First-principles data

Task: estimate the BLYP result for FeCoPdNi [Pmmm] (-3% [010] uniaxial strain).
Answer: density of states within about 0.2 eV of the Fermi energy 0.692 states/eV per atom, spin polarization ratio near the Fermi energy -61.92 % and max. atomic spin moment m_s 2.901 Bohr magnetons

Q: What does r²SCAN give for Nb3MoRu4 [Pmmm]?
A: The density of states within about 0.2 eV of the Fermi energy is 1.043 states/eV per atom.

Task: estimate the revPBE result for MnCoB4 [Pmm2].
Answer: density of states within about 0.2 eV of the Fermi energy 0.263 states/eV per atom

Q: What does GGA-PBEsol give for Ru3Co3Al2 [P-6m2]?
A: The density of states within about 0.2 eV of the Fermi energy is 1.246 states/eV per atom, the spin polarization ratio near the Fermi energy is -12.03 % and the max. atomic spin moment m_s is 0.887 Bohr magnetons.

Q: What does GGA-PBE give for AuCuSn8 [C222] (+0.5% [010] uniaxial strain)?
A: The density of states within about 0.2 eV of the Fermi energy is 0.453 states/eV per atom.

Q: What does LDA give for CoAl4 [I4/m] (-0.8% [001] uniaxial strain)?
A: The density of states within about 0.2 eV of the Fermi energy is 0.482 states/eV per atom.

Q: What does GGA-PBE give for LaCu5 [P6/mmm] (on the lattice of LaIr5)?
A: The density of states within about 0.2 eV of the Fermi energy is 0.664 states/eV per atom.

Task: estimate the r²SCAN result for C15 ScNi2.
Answer: density of states within about 0.2 eV of the Fermi energy 0.689 states/eV per atom

Q: What does PW91 give for Ta [Fm-3m]?
A: The density of states within about 0.2 eV of the Fermi energy is 1.239 states/eV per atom and the average v_F is 5.541 10⁵ m/s.

Q: What does SCAN give for Nb2W2Mo [I4/mmm]?
A: The density of states within about 0.2 eV of the Fermi energy is 0.508 states/eV per atom.

Task: estimate the GGA-PBE result for VCu2Ge [P4/mmm] (at the lattice parameters of VZn2Ge).
Answer: density of states within about 0.2 eV of the Fermi energy 0.627 states/eV per atom and average v_F 2.858 10⁵ m/s

Q: What does optB88-vdW give for TaAsI [R3m] (1 GPa) (remark: doubtful: the average over energy may be far from the value at the Fermi level itself, and can even change the other way)?
A: The density of states within about 0.2 eV of the Fermi energy is 0.619 states/eV per atom.

Q: What does LDA give for a 2D slab of indium sesquitelluride?
A: The density of states within about 0.2 eV of the Fermi energy is 0.429 states/eV per atom.

Q: What does GGA-PBE give for NbWMo [P3m1] (2 GPa)?
A: The density of states within about 0.2 eV of the Fermi energy is 0.486 states/eV per atom and the average v_F is 7.866 10⁵ m/s.

Task: estimate the r2SCAN+rVV10 result for Pt2Si [P63/mmc] (at 12 GPa).
Answer: density of states within about 0.2 eV of the Fermi energy 0.385 states/eV per atom

Q: What does GGA-PBEsol give for Cd4ZnO5 [R-3m] ((0001) in-plane biaxial strain of +1.6%) (remark: doubtful)?
A: The density of states within about 0.2 eV of the Fermi energy is 0.034 states/eV per atom.

Q: What does rSCAN give for Al2Mo [Fm-3m]?
A: The density of states within about 0.2 eV of the Fermi energy is 0.516 states/eV per atom, the average v_F is 5.845 10⁵ m/s and the spin polarization ratio near the Fermi energy is -25.26 %.

Task: estimate the rev-vdW-DF2 result for LaNi2Si2 [I4/mmm].
Answer: density of states within about 0.2 eV of the Fermi energy 0.796 states/eV per atom

Task: estimate the GGA-PBE result for anti-CdI2-type dititanium monoxide ((0001) plane strained biaxially by -4.5%, remaining dimensions unchanged).
Answer: density of states within about 0.2 eV of the Fermi energy 0.347 states/eV per atom, strain-induced change in total energy 73.38 meV/atom and avg. in-plane stress (+ = tension) -23.19 GPa

Q: What does GGA-PBE give for delta-Ni5Ga3 (+1% [100] uniaxial strain)?
A: The density of states within about 0.2 eV of the Fermi energy is 0.486 states/eV per atom, the strain-induced change in total energy is 0.231 meV/atom and the σ (uniaxial, tension positive) is 0.906 GPa.

In the lab, TaTe2 (C2/m) shows a plasma energy of 2.83 eV (in the basal plane, 300 K, ab-plane reflectance).
Q: What does PBE+D3(BJ) give for TaTe2 [P63/mmc]?
A: The density of states within about 0.2 eV of the Fermi energy is 0.759 states/eV per atom, the direction-averaged ω_p is 3.023 eV, the bare in-plane plasma frequency ω_p,ab is 3.435 eV, the ω_p ∥ c is 1.954 eV, the ρ × λ (directional average) is 18.47 10⁻¹⁶ Ω m² and the bulk resistivity × MFP, basal plane is 14.38 10⁻¹⁶ Ω m².

Q: What does r2SCAN+SOC give for HfTi3N4 [Pm-3m]?
A: The density of states within about 0.2 eV of the Fermi energy is 0.417 states/eV per atom.

Task: estimate the GGA-PBE result for CoNiCuSn [P2_1/m] (+1.5% [001] uniaxial strain, lateral dimensions fixed).
Answer: density of states within about 0.2 eV of the Fermi energy 0.985 states/eV per atom, spin polarization ratio near the Fermi energy -49.96 %, max. atomic spin moment m_s 1.249 Bohr magnetons, strain-induced change in total energy 1.804 meV/atom and σ (uniaxial, tension positive) 2.932 GPa

Task: estimate the LDA (VWN) result for Ta2WMo2 [Fmmm].
Answer: density of states within about 0.2 eV of the Fermi energy 0.544 states/eV per atom